{"formula": "La2SiP", "sg": "No. 63", "xc": "DFT-LDA", "atomic volume [Å³ per atom]": 25.7}
{"formula": "SiS2", "sg": "P21/c", "xc": "r2SCAN+D4", "atomic volume [Å³ per atom]": 23.1, "observed": "SiS2 (I-42d): volume = 21.34 Å³/atom (diffraction)"}
{"formula": "W13Ti3", "sg": "No. 166", "xc": "r2SCAN meta-GGA", "atomic volume [Å³ per atom]": 15.8}
{"formula": "MnMg6CaO8", "sg": "No. 123", "xc": "r2SCAN+U", "atomic volume [Å³ per atom]": 10.2}
{"formula": "Sc5Ge2Bi2", "sg": "Cmce", "xc": "r2SCAN meta-GGA", "atomic volume [Å³ per atom]": 22.8}
{"formula": "Zn4Te3S", "sg": "No. 215", "xc": "r2SCAN+rVV10", "atomic volume [Å³ per atom]": 25.8}
{"formula": "InBi3S6", "sg": "No. 160", "xc": "r2SCAN+rVV10", "atomic volume [Å³ per atom]": 25.2}
{"formula": "Be4NaP3", "sg": "No. 166", "xc": "HSE06 hybrid DFT", "atomic volume [Å³ per atom]": 14.3}
{"formula": "ScNi2In", "sg": "Fm-3m", "xc": "DFT (PBEsol)", "atomic volume [Å³ per atom]": 14.8}
{"formula": "Cs10Mo6N15", "sg": "R-3c", "xc": "HSE06 hybrid DFT", "atomic volume [Å³ per atom]": 23.1}
{"formula": "Sn2InS4", "sg": "No. 65", "xc": "r2SCAN meta-GGA", "atomic volume [Å³ per atom]": 24.2}
{"formula": "Cu3Mg2Y3", "sg": "No. 63", "xc": "r2SCAN meta-GGA", "atomic volume [Å³ per atom]": 21.7}
{"formula": "Hf2ZnC", "sg": "Cmcm", "xc": "r2SCAN meta-GGA", "atomic volume [Å³ per atom]": 15.6}
{"formula": "Ga3Te", "sg": "No. 166", "xc": "DFT (PBEsol)", "atomic volume [Å³ per atom]": 21.8}
{"formula": "HgRb2AsI6", "sg": "No. 225", "xc": "r2SCAN+rVV10", "atomic volume [Å³ per atom]": 40.8}
{"formula": "γ-selenium(IV) oxide", "xc": "HSE06+D3", "atomic volume [Å³ per atom]": 14.0, "observed": "SeO2 (P42/mbc): volume = 14.65 Å³/atom (173 K, diffraction)"}